Simulation summary

AgCu2AsTe4 (I-42m), -0.8% biaxial strain in the (001) plane; hybrid DFT (HSE06) (remark: doubtful); calculated direct band gap 0.270 eV
Mo3S5Se (P3m1); GW (G₀W₀@HSE06); calculated direct band gap 1.708 eV
PbZrO3 (P21/m), at 8 GPa; BLYP; calculated direct band gap 2.339 eV
B4PAs2Sb (R3m); hybrid DFT (HSE06); calculated direct band gap 2.488 eV
rhombohedral AlIn2ScN4 (#166); OFR2; calculated direct band gap 1.837 eV
tetragonal magnesium boronitride (#123), at 8 GPa; r2SCAN+rVV10; calculated direct band gap 0.754 eV
trigonal lithium metaniobate; HISS; calculated direct band gap 5.885 eV; vs lab value: smallest direct gap = 3.8 eV (single crystal, optical absorption)
ScNbO4 (I41/a), on the lattice of YNbO4; WC; calculated direct band gap 3.364 eV; vs lab value: unstrained ScNbO4 (monoclinic wolframite-type, P2/c): band gap = 4.8 eV (powder, UV-vis diffuse reflectance)
orthorhombic AlGa2InAs4 (#38), -3% uniaxial strain along [100], other dimensions held; r2SCAN-L; calculated direct band gap 0.594 eV
hexagonal YSH (#194), +2% biaxial strain in the (11-20) plane, other dimensions held; DFT (r2SCAN); calculated direct band gap 2.458 eV
orthorhombic CsTe (#55); revPBE0; calculated direct band gap 2.650 eV
rhombohedral Pb3Sn2Se2Te3 (#160); optB88-vdW; calculated direct band gap 0.341 eV
Tl2SnPbSe3 (Cm), on the lattice of Tl2SnPbS3; hybrid DFT (HSE06) (remark: doubtful); calculated direct band gap 0.912 eV
tetragonal Cd4BeSe5 (#82); HISS; calculated direct band gap 2.320 eV
GaAl2P2As (P3m1), +1.5% biaxial strain in the (0001) plane; M06-SX; calculated direct band gap 2.356 eV
tetragonal CuNa2RbO2 (#139); hybrid DFT (HSE06); calculated direct band gap 3.883 eV